| Crystal | Symmetry | System | Method | Remark | Result | measured |
|---|---|---|---|---|---|---|
| PdZnAgCu intermetallic | P4mm | - | DFT-PBEsol | - | density of states N(E) averaged over approximately EF ± 0.2 eV 0.332 states/eV per atom; average band velocity magnitude at EF 7.814 10⁵ m/s; modulus of rigidity (Hill average) 32.76 GPa; Hill Young's modulus EH 91.35 GPa; elastic stiffness coefficient c11 152.6 GPa; elastic stiffness coefficient c12 134.4 GPa | - |
| molybdenum rhenium silicide (MoReSi) | P-62m | - | PBEsol+DMFT | - | theoretical energy gap 0.0 eV | - |
| ZrNbO4F | P2221 | - | SevenNet-l3i5 (machine-learned potential) | - | ΔEf -3.0 eV/atom | - |
| MoCu4 intermetallic | R-3m | constrained to the MoPd4 lattice | DFT-PBEsol | without LO-TO splitting | maximum zone-center phonon frequency (no LO-TO splitting) 163 cm^-1 | - |
| SrPdO3 | C2/m | - | DFT-PBEsol | - | lowest q = 0 optical phonon frequency ν_opt (minus sign if imaginary) 70.11 cm^-1; ⟨ε∞⟩ 5.907; static refractive index n(0) averaged over directions 2.430 | - |
| manganese zinc telluride (MnZn3Te4) | P-42m | - | DFT-HSE06 | - | net spin moment 0.0 μB per atom | - |
| silver thallium bismuth oxide (Ag3Tl2BiO6) | C2/m | -0.8% biaxial strain parallel to (100) | vdW-DF-cx | - | energy relative to the unstrained structure 0.397 meV per atom; avg. in-plane stress (+ = tension) -0.459 GPa | - |
| BeCu2GeSe4 | I-4 | - | DFT-r2SCAN | - | mean atomic volume 20 Å³ per atom | - |
| W6RuCo | Pm-3 | - | optB86b-vdW | - | density of states N(E) averaged over approximately EF ± 0.2 eV 1.167 states/eV per atom | - |
| In2BAlSb4 | Pm | - | DFT-r2SCAN | - | ΔEf 0.1 eV/atom | - |
| rubidium lithium arsenide (RbLi2As) | R3m | - | PET-OMat-S (machine-learned potential) | - | elastic stiffness coefficient c11 61.89 GPa; elastic stiffness coefficient c12 5.22 GPa; elastic stiffness coefficient c13 -2.50 GPa; elastic stiffness coefficient c33 40.80 GPa; elastic stiffness coefficient c44 -0.06 GPa | - |
| potassium scandium selenide (KScSe2) | P-3m1 | - | SCAN | - | theoretical energy gap 1.8 eV | - |
| Mg2SnPbS2Se2 | Cm | -1% uniaxial deformation along [001] | r2SCAN+rVV10+SOC | - | mean atomic volume 23 Å³ per atom | - |
| Zn3Al intermetallic | I4/mmm | - | DFT-PBEsol | - | density of states N(E) averaged over approximately EF ± 0.2 eV 0.291 states/eV per atom; average band velocity magnitude at EF 14.12 10⁵ m/s; polarization-averaged intraband plasma energy 11.72 eV; unscreened plasma energy in the basal plane 11.83 eV; ħω_p,c 11.49 eV; ρ × λ (directional average) 5.867 10⁻¹⁶ Ω m² | - |
| Ca2CdO3 | P-3m1 | - | optB88-vdW | - | theoretical energy gap 2.4 eV | - |
| BaSrZnTeO6 | Cm | - | r2SCAN+D4 | - | ⟨ε∞⟩ 4.090; static refractive index n(0) averaged over directions 2.022 | - |
| Al6PSb5 | P3m1 | - | DFT-PBEsol | - | lowest q = 0 optical phonon frequency ν_opt (minus sign if imaginary) 31.97 cm^-1; direction-averaged lattice contribution to the thermal conductivity at 300 K 18.16 W/m·K; phonon thermal conductivity κph in the plane normal to c at 300 K 20.50 W/m·K; orientation-averaged phonon thermal conductivity at 300 K for isotopically pure material 18.41 W/m·K | - |
| Ag2ZnGeSeS3 | Cm | - | PET-OMAD-S (machine-learned potential) | - | maximum phonon frequency at Γ (simulation cell) 358.8 cm^-1; mixing enthalpy with respect to I-42m Ag2ZnGeS4 and I-42m Ag2ZnGeSe4 1.924 meV per atom | - |
| Pb2TeBr2 | R-3m | - | SCAN+rVV10 | - | mean atomic volume 35 Å³ per atom | - |
| Ca6Se3Te2S | C2/m | - | DFT-r2SCAN | - | ΔEf -2.2 eV/atom | - |
| MoCu2Au2 | P-3m1 | - | EAM (force field) | without LO-TO splitting | maximum zone-center phonon frequency (no LO-TO splitting) 207 cm^-1 | - |
| Lu2C3N6 | R32 | +0.75% biaxial strain parallel to (10-10) | AM05 | - | mean atomic volume 15 Å³ per atom | unstrained Lu2C3N6 (R32): volume 15.16 Å³/atom (293 K, diffraction) |
| MgGeN2 | I-42d | - | DFT-PBEsol | - | bulk elastic modulus 156 GPa | - |
| In3BP4 | Pmm2 | - | WC | doubtful: it includes the strain energy of another functional's geometry | ΔEf -0.1 eV/atom | - |